crystal & symmetry & system & experimental value & theory & remark & result \\
\hline
ZrBeSi & P63/mmc & +0.75% biaxial strain in the (10-10) plane & - & DFT-PBEsol & - & mean atomic volume 14.4 Å3/atom \\
rhombohedral MoNb$_{2}$Ta$_{2}$C$_{5}$ & R$\bar{3}$m & - & - & PET-MAD-S 1.6 (machine-learned potential) & - & mean atomic volume 11.1 Å3/atom \\
hexagonal Y$_{2}$NF$_{2}$Br & P$\bar{6}$m2 & at 1.5 GPa & - & DFT (LDA) & - & mean atomic volume 16.6 Å3/atom \\
rhombohedral TiBaO$_{3}$ & - & ε_[1$\bar{1}$00] = -3.6%, uniaxial & - & rigid-ion Morse (force field) & doubtful & E$_{strain}$ 13.40 meV per atom; applied uniaxial stress (σ > 0 for tension) -9.406 GPa \\
tetragonal CdTl$_{2}$GeTe$_{4}$ & I$\bar{4}$2m & ε_[001] = +2%, uniaxial & - & DFT-PBEsol & without LO-TO splitting & ω$_{max}$(Γ) 213 1/cm \\
zinc-blende InP & F$\bar{4}$3m & - & band gap 1.34 eV (298 K) & DFT-HSE06 & - & theoretical band gap 1.29 eV \\
rhombohedral Al$_{2}$Ga$_{3}$InN$_{6}$ & R3 & (0001) biaxial strain, ε = -3% & - & DFT-PBEsol & - & unit-cell parameter a 5.405 Å; c lattice constant 15.87 Å; density 5.734 g/cm3; mean nearest-neighbour (NN) spacing 1.902 Å; smallest first-neighbour distance of gallium 1.905 Å; maximum first-shell Ga–neighbour separation r$_{max}$ 1.948 Å \\
trigonal AlIn$_{2}$NAs$_{2}$ & P3m1 & - & - & PET-MAD-S 1.6 (machine-learned potential) & - & mean atomic volume 21.8 Å3/atom \\
hexagonal NbLiO$_{2}$ & P6$_{3}$/mmc & (0001) biaxial strain, ε = +1% & - & GLLB-SC & - & theoretical band gap 2.26 eV \\
monoclinic Ga$_{2}$AlInAsBi$_{3}$ & Cm & ε_[010] = +1%, uniaxial & - & DFT-PBEsol & doubtful & N(E) within ~0.2 eV of E$_{F}$ 0.074 states/eV per atom \\
natrotantite (Ta$_{4}$Na$_{2}$O$_{11}$) & - & - & - & DFT-PBEsol & - & harmonic mean of the directional hole effective masses 1.442 m_e \\
CrTaO4 & I41md & +1% biaxial strain in the (001) plane & - & SevenNet-0 (machine-learned potential) & - & mean atomic volume 11.5 Å3/atom \\
fluorite-type MgF$_{2}$ & - & - & MgF2 (P42/mnm): shear modulus 54.7 GPa (298 K, ultrasonic pulse superposition); MgF2 (tetragonal, P42/mnm): Young's modulus 117 GPa (ceramic) & RPBE & - & VRH shear modulus G 26.63 GPa; Young's modulus (Voigt–Reuss–Hill average) 73.09 GPa; elastic stiffness constant C$_{11}$ 250.1 GPa; elastic stiffness constant C$_{12}$ 18.09 GPa; elastic stiffness constant C$_{44}$ 3.06 GPa \\
monoclinic MnCdSeTe & Cm & (001) biaxial strain, ε = -1.5% & - & SevenNet-l3i5 (machine-learned potential) & - & mean atomic volume 30.2 Å3/atom \\
AuAg & P-6m2 & - & - & DFT-PBE & - & density 14.03 g/cm3; mean nearest-neighbour (NN) spacing 2.942 Å; unit-cell parameter a 2.945 Å; c lattice constant 4.802 Å; closest interatomic contact involving gold 2.942 Å \\
γ-GaSe & R3m & +2.4% biaxial strain in the (0001) plane & - & PET-OMAD-S+D3(BJ) (machine-learned potential) & - & wavenumber of the lowest-lying optical phonon at the Brillouin zone centre (negative if imaginary) 55.58 1/cm \\
rhombohedral ScInO$_{3}$ & R$\bar{3}$c & - & - & DFT-PBEsol & without LO-TO splitting & ω$_{max}$(Γ) 642 1/cm \\
rhombohedral AgNaCl$_{2}$ & R$\bar{3}$m & - & - & PW91 & doubtful: it includes the strain energy of another functional's geometry & relative energy E$_{rel}$ (reference: P3m1 ordering) 1.743 meV per atom \\
tetragonal CuBiSeO & P4/nmm & at 5 GPa & - & DFT-r2SCAN & - & mean atomic volume 16.5 Å3/atom \\
rhombohedral Al$_{2}$Cu$_{3}$Pd$_{3}$ & R$\bar{3}$m & at 4 GPa & - & DFT-r2SCAN & - & unit-cell parameter a 4.145 Å; c lattice constant 21.06 Å; density 8.963 g/cm3; mean nearest-neighbour (NN) spacing 2.514 Å; average of the 14 shortest interatomic distances from the Al site 2.742 Å \\
monoclinic ZrLi$_{2}$O$_{3}$ & C2/c & (001) biaxial strain, ε = +1.5% & - & DFT-PBE & - & mean atomic volume 10.6 Å3/atom \\
rhombohedral ZnCdTe$_{2}$ & R3m & - & - & SCAN & - & theoretical band gap 0.91 eV \\
Al2PAs & R3m & +1.5% biaxial strain in the (0001) plane & - & GFN1-xTB (tight binding) & - & mean atomic volume 21.9 Å3/atom \\
YCo5 & P6/mmm & - & - & DFT-PBE & - & ΔE$_{f}$ -0.11 eV/atom \\